SrCr2C2 (I4/mmm) / DFT (PBEsol) / bulk modulus B 92 GPa
Ba$_2$Y$_2$Li$_3$Ag (I4mm) / SevenNet-l3i5 (machine-learned potential) (remark: doubtful: it relaxed to a cell whose proportions differ from the given one's by over 8%) / volume per atom 32 Å^3/atom
LiMoOsIn (F-43m) / DFT (PBEsol) / near-Fermi-level density of states (DOS, window half-width ≈ 0.2 eV) 0.142 states/eV per atom / G$_{Hill}$ 60.06 GPa / polycrystalline Young's modulus (Hill) 162.7 GPa / elastic stiffness coefficient c$_{11}$ 247.6 GPa / elastic stiffness coefficient c$_{12}$ 156.2 GPa / elastic stiffness coefficient c$_{44}$ 72.14 GPa
Na$_2$TeBr$_6$ (Fm-3m) / DFT (r2SCAN) / hole effective mass (harmonic mean over directions) 1.409 m_0
NdHI2 (P63/mmc) / r2SCAN+SOC (remark: doubtful: the cells may be in different spin or electronic states, so their differences needn't come from the stated change) / largest atomic spin magnetic moment 2.694 μ_B / largest magnitude of the atomic orbital moment μ$_L$ 0.617 μ_B
La4Cu4O4SSe3 (P4mm) / optB86b-vdW (remark: doubtful: it includes the strain energy of another functional's geometry) / formation energy per atom -2.2 eV atom⁻¹
CoBiS (Pmn2$_1$), biaxially strained by +2.25% in the (010) plane, cell otherwise fixed / r2SCAN+SOC / near-Fermi-level density of states (DOS, window half-width ≈ 0.2 eV) 0.271 states/eV per atom / E$_{strained}$ − E$_{unstrained}$ 13.19 meV/atom / mean in-plane stress (negative in compression) 4.891 GPa
PtGe$_2$ (platinum digermanide) (Fm-3m) / BEEF-vdW / volume per atom 19 Å^3/atom [experiment: PtGe2 (Pnnm): volume = 17.39 Å³/atom (diffraction)]